According to PBE, a (110) slab of Ti$_{3}$Co$_{2}$NiSi$_{3}$ (#38) (3.5 Å film) has a density of states within about 0.2 eV of the Fermi energy of 0.735 states/eV per atom.

In experiments on In0.5Ga0.5N (alloy, wurtzite, P63mc), the band gap is 1.75 eV (film, 295 K, optical absorption). According to PBE, a (010) slab of InGaN$_{2}$ (#26) (17.5 Å film) has a calculated E$_{g}$^dir of 0.596 eV.

Measurements on unstrained MnO (R-3m) find an ordered moment of 4.61 μB (for Mn, 2 K, neutron powder diffraction). At the r2SCAN level, MnO (#166) (under +4.5% of biaxial strain in the (0001) plane) shows a largest on-site spin moment of 4.223 Bohr magnetons.

According to LDA, the (11-20) surface of CdZn2Se3 (P3m1) (8.1 Å film) has an ionisation energy of 5.85 eV.